{"compound": "Mn3TaTi2(101) surface", "space_group": "P4/mmm, #123", "system": "d_slab = 11.3 Å", "method": "r2SCAN meta-GGA", "remark": "doubtful", "mean distance to the nearest neighbour [Å]": 2.508, "distance between the film's outermost nuclei [Å]": 10.05, "shortest distance between two atoms [Å]": 2.432}
{"compound": "Mn2FeGe3", "space_group": "Cmmm", "method": "r2SCAN meta-GGA", "density of states within about 0.4 eV of the Fermi level [states/eV per atom]": 0.436, "spin polarisation near the Fermi level [%]": -4.01, "largest spin moment on one atom [μB]": 2.503}
{"compound": "Mn2ScYCSi2(010) surface", "space_group": "Cm, #8", "system": "d_slab = 3.7 Å", "method": "r2SCAN meta-GGA", "net magnetic moment [μB/atom]": 1.1}
{"compound": "SnPtSc", "space_group": "P6_3mc, #186", "method": "MACE-MPA-0 (machine-learned potential)", "volume [Å³/atom]": 21, "expt.": "SnPtSc (P-62c): volume = 19.13 Å³/atom (diffraction)"}